NiPd5 (Cmmm, #65) | HSE06 hybrid DFT | calculated electronic band gap 0.00 eV
O9Sr3Y4 (R3, #146) | TASK | calculated electronic band gap 6.11 eV
Ga2AlP3 (I-4m2), +1.5% biaxial strain in the (001) plane | HSE06 hybrid DFT | calculated electronic band gap 2.13 eV
ordered Cd0.4Hg0.6Te (R3m, #160), -1% biaxial strain in the (0001) plane | DFT-LDA | calculated electronic band gap 0.00 eV
AgLiMoO4 (I-4, #82) | HSE06 hybrid DFT | calculated electronic band gap 4.43 eV
ScHfTi2Sb2 (I4mm) | DFT-LDA | calculated electronic band gap 0.00 eV
Mg2Sc6BO (Fm-3m) | GGA-PBEsol | calculated electronic band gap 0.00 eV
AlCa2Si (Cmcm, #63) | HSE12s | calculated electronic band gap 0.00 eV
LiAgZnSiSe3Te (P1) | r2SCAN+SOC | calculated electronic band gap 1.23 eV
As4MoTaW2 (Pmm2, #25) | SCAN | calculated electronic band gap 0.00 eV
magnesium gallium selenide (P-42m, #111) | TM | calculated electronic band gap 1.58 eV; vs observed: MgGa2Se4 (defect chalcopyrite-like, tetragonal, I-4): band gap 2.96 eV (powder, 300 K, UV-Vis-NIR diffuse reflectance)
ordered LiSn0.5Ge0.5S2 (Cm, #8) | DSH | calculated electronic band gap 3.08 eV